{"formula": "Hf2PdSi2", "sg": "No. 71", "case": "pressurized to 1.5 GPa", "xc": "r²SCAN", "lattice constant a [Å]": 3.781, "cell parameter along the b axis [Å]": 5.355, "unit-cell parameter c [Å]": 8.066, "mass per unit volume [g/cm^3]": 10.56, "average nearest-neighbor distance [Å]": 2.526, "d_min(Si–first shell) [Å]": 2.341}
{"formula": "W2GaC", "sg": "No. 8", "xc": "GGA-PBEsol", "electronic DOS in a window of about ±0.4 eV centered on the Fermi energy [states/eV per atom]": 0.568}
{"formula": "Ti6HfNb2In3", "sg": "No. 65", "case": "(001) biaxial strain, ε = -1.2%", "xc": "r2SCAN+rVV10+SOC", "electronic DOS in a window of about ±0.4 eV centered on the Fermi energy [states/eV per atom]": 1.051, "strain energy per atom [meV/atom]": 2.407, "⟨σ∥⟩ (tension positive) [GPa]": -1.789}
{"formula": "Ca2PbSnO6", "sg": "No. 14", "xc": "MACE-MPA-0 (machine-learned potential)", "E_f [eV per atom]": -2.2}
{"formula": "K6H4IBr", "sg": "No. 12", "xc": "r²SCAN", "static k value": 7}
{"formula": "SrCaBi3", "sg": "No. 15", "xc": "HSE", "mean atomic volume [Å³ per atom]": 34}
{"formula": "3R-WS2", "case": "-0.8% axial strain in the [1-100] direction", "xc": "HSE06+D3", "calculated Eg^dir [eV]": 2.485, "strain energy per atom [meV/atom]": 0.750, "tension-positive uniaxial stress [GPa]": -2.072, "observed": "unstrained WS2 (3R, R3m): smallest direct gap 2.06 eV (77 K, A exciton transition energy, exciton binding not added)"}
{"formula": "Pd2Au3In3", "sg": "P-62m", "xc": "PET-OMat-S (machine-learned potential)", "minimum optical phonon frequency ω_min at the Γ point (imaginary modes negative) [cm-1]": 35.74}
{"formula": "Cu2SiO4", "sg": "I-42d", "xc": "r2SCAN+D4", "mean atomic volume [Å³ per atom]": 11}
{"formula": "CrNbHfN3", "sg": "No. 44", "xc": "r²SCAN", "net magnetization [μB per atom]": 0.4}
{"formula": "LiIrO2", "sg": "No. 166", "xc": "DSH", "calculated Eg^dir [eV]": 4.467}
{"formula": "InAl5N4Sb2", "sg": "R3", "xc": "TM", "mean atomic volume [Å³ per atom]": 18}
{"formula": "Zr8Si3Ge", "sg": "No. 89", "xc": "DFT-LDA", "remark": "doubtful: it includes the strain energy of another functional's geometry", "E_f [eV per atom]": -0.8}
{"formula": "Zr3GeO8", "sg": "No. 121", "case": "(110) biaxial strain, ε = -1%", "xc": "GGA-PBEsol", "mean atomic volume [Å³ per atom]": 11, "observed": "unstrained Zr3GeO8 (I-42m): volume 10.91 Å³/atom (diffraction)"}
{"formula": "CaZrBi2", "sg": "No. 166", "xc": "r²SCAN", "electronic DOS in a window of about ±0.2 eV centered on the Fermi energy [states/eV per atom]": 0.219, "average Fermi velocity [10⁵ m/s]": 5.539}
{"formula": "Fr2Na3I2Cl3", "sg": "Cm", "xc": "optB86b-vdW", "remark": "doubtful: it includes the strain energy of another functional's geometry", "E_f [eV per atom]": -1.8}